Computed values

crystal  space group  case  functional  remark  result  measured
O12Ta2Y5  C2/m  (11-1) surface plane  DFT-r2SCAN  -  surface energy 1.18 J m-2  -
Pd3Se  Cmcm  -  DFT-r2SCAN  -  E_form -0.19 eV per atom  -
Br2CsI4RbSn2  P2_1  -  r2SCAN+rVV10  -  E_form -1.13 eV per atom  -
CdGaLiMgO4  Pc  -  G0W0 from r2SCAN, before the exciton  -  theoretical G₀W₀ quasiparticle gap (excitonic effects neglected) 4.57 eV  -
AlGa2Ni3  P-3m1  -  DFT-r2SCAN  -  ρ 8.00 g/cm³; energy above the convex hull of competing phases 24 meV/atom; atomisation energy per atom 4.34 eV per atom; DOS at E_F 0.41 per eV per atom  -
Ge3Pu4  I-43d  -  DFT-r2SCAN  -  bulk elastic modulus 66 GPa  -
CdO7Sn3  P-1  -  DFT-HSE06  -  theoretical E_gap 2.55 eV  -
Ni2Sb4Te4Th5  I-4  -  r2SCAN+rVV10  -  bulk elastic modulus 72 GPa  -
ullmannite-type PdSbSe  -  (100) surface plane  RPBE  -  ΔE_ads(OH) at the RPBE level 0.36 eV  -
Ni(C4H6N8)(N3)2  P-1  -  DFT-r2SCAN  -  bulk elastic modulus 18 GPa  -
Te4Th  P4/nbm  -  r2SCAN+rVV10  -  E_form -0.85 eV per atom  -
BrCd2HS2  P2_1/m  (001) surface plane  HSE06, as a correction to r2SCAN+rVV10  -  HSE06 ionization potential of the most stable surface 7.53 eV; electron affinity χ calculated with HSE06 4.58 eV  -
Al8Cr5  I4/m  -  DFT-r2SCAN  -  mean atomic volume 14.8 Å^3/atom  Al8Cr5 (R3m): volume 14.25 Å³/atom (diffraction)
Cu2Si2Zr  I4/mmm  elements: metals  DFT-r2SCAN  -  ΔE for the lowest-energy site swap of two unlike atoms 1.52 eV  -
Sb2Te20Tm11  P2/m  neutral vacancy on the tellurium sublattice (VTe)  r2SCAN+rVV10  4f moments left out  change in total cell magnetization due to one vacancy 0.00 Bohr magnetons  -
Ge4Se3S  R3m  -  DFT-HSE06  -  theoretical E_gap 0.45 eV  GeS0.25Se0.75 (alloy, Pnma): band gap 1.27 eV (nanostructure, diffuse reflectance)